First-principles data

Within HSE06+D3, C4H6N4O3S2 (P-1, triclinic) (at a pressure of 2 GPa) is found to have a volume of 9.7 Å³ per atom. When C4H6N4O3S2 (P-1) at ambient pressure is measured, the volume is 10.81 Å³/atom (100 K, diffraction). Within PET-OMAD-S (machine-learned potential), Ti2MoGe2Si4 (C222, orthorhombic) is found to have a volume of 14.1 Å³ per atom. Be4Zn2Se5Te (P3m1, trigonal) was studied in PBEsol, where its volume equals 19.6 Å³ per atom. Within SevenNet-l3i5 (machine-learned potential), BaCdSn2O6 (R32) is found to have a volume of 13.8 Å³ per atom. Zr2SiC (P63/mmc, hexagonal) was studied in PBEsol, where its volume equals 15.8 Å³ per atom. Mg4ZnTe5 (R-3m, rhombohedral) was studied in PBEsol, where its volume equals 25.2 Å³ per atom. Within HSE06+D3, C5H8O3S2 (P21/c, monoclinic) (at a pressure of 1 GPa) is found to have a volume of 10.2 Å³ per atom. When C5H8O3S2 (P21/c) at ambient pressure is measured, the volume is 11.37 Å³/atom (150 K, diffraction). CoPt2Cu2 (P-3m1, trigonal) was studied in PET-OMat-S (machine-learned potential), where its volume equals 13.4 Å³ per atom. BaRh3Sn2 (P6/mmm, hexagonal) was studied in r²SCAN+SOC, where its volume equals 21.1 Å³ per atom. Within rVV10, C2H2BClF3N (P-1, triclinic) is found to have a volume of 12.2 Å³ per atom. Experiment gives it a volume of 12.98 Å³/atom (173 K, diffraction). Within rVV10, Si7C5Ge2 (R3m, rhombohedral) (at a pressure of 4 GPa) is found to have a volume of 13.3 Å³ per atom. WMoRuCo5 (C2, monoclinic) (uniaxial strain ε = -0.8% along [010]) was studied in HSE06, where its volume equals 11.5 Å³ per atom. C4H7BrINS2 (Cc, monoclinic) (at a pressure of 6 GPa) was studied in PET-OMAD-S+D3(BJ) (machine-learned potential), where its volume equals 10.4 Å³ per atom. Experimentally, C4H7BrINS2 (Cc) at ambient pressure has a volume of 14.56 Å³/atom (293 K, diffraction). Within r2SCAN, FeIr3 (Pm-3m, cubic) (uniaxial strain ε = -1.6% along [001]) is found to have a volume of 13.8 Å³ per atom. Within SOGGA, Ag7Ge (Fm-3m, cubic) (biaxially strained by -0.5% in the (001) plane) is found to have a volume of 16.4 Å³ per atom. Within PBEsol, Sc2Au2Cd3 (R-3m) is found to have a volume of 20.0 Å³ per atom. Ca4Cu8PbGeAs6 (I-42m, tetragonal) was studied in r2SCAN, where its volume equals 18.1 Å³ per atom. Y3Au2Cd3 (P-62m) was studied in SG4, where its volume equals 23.3 Å³ per atom. Y2TiMoCSi2 (Cm) was studied in HSE12+SOC, where its volume equals 17.7 Å³ per atom. Sr4GeSeI2 (P2/m, monoclinic) was studied in r²SCAN+D3(BJ), where its volume equals 35.9 Å³ per atom. Pd5S (C2/m, monoclinic) was studied in r2SCAN, where its volume equals 14.9 Å³ per atom. Rb2TaBr6 (Fm-3m, cubic) was studied in LDA, where its volume equals 28.8 Å³ per atom. Within PBEsol, MgCdZnS3 (P63mc, hexagonal) is found to have a volume of 22.1 Å³ per atom. Within PET-OMat-S (machine-learned potential), Fe6PtNi (P4/mmm, tetragonal) (P4/mmm ordering, 33% unlike pairs) (remark: doubtful: it relaxed to a cell whose proportions differ from the given one's by over 8%) is found to have a volume of 12.3 Å³ per atom. Cu2ZnSiTe2Se2 (Fmm2, orthorhombic) (at a pressure of 8 GPa) was studied in r2SCAN, where its volume equals 21.5 Å³ per atom. CoRh3Cu4Al8 (Imm2) was studied in PBEsol, where its volume equals 12.9 Å³ per atom. Within MACE-MPA-0+D3(BJ) (machine-learned potential), Lu2Te3 (R-3m, rhombohedral) is found to have a volume of 34.1 Å³ per atom. C10H16N2Se2 (P-1, triclinic) (at a pressure of 1 GPa) was studied in r²SCAN+D3(BJ), where its volume equals 9.7 Å³ per atom. MgMn2B2 (I4/mmm, tetragonal) was studied in r2SCAN (remark: doubtful: it relaxed to a cell whose proportions differ from the given one's by over 8%), where its volume equals 10.7 Å³ per atom. Within r²SCAN+D3(BJ), BClBrI (P21/m, monoclinic) (biaxially strained by -0.5% in the (010) plane) is found to have a volume of 32.4 Å³ per atom. Within PET-MAD-S 1.6 (machine-learned potential), SrCaBeP2 (Cmc21, orthorhombic) is found to have a volume of 21.8 Å³ per atom. CuSn2Sb3 (Cm) (+0.5% biaxial strain in the (001) plane) was studied in r2SCAN, where its volume equals 31.8 Å³ per atom.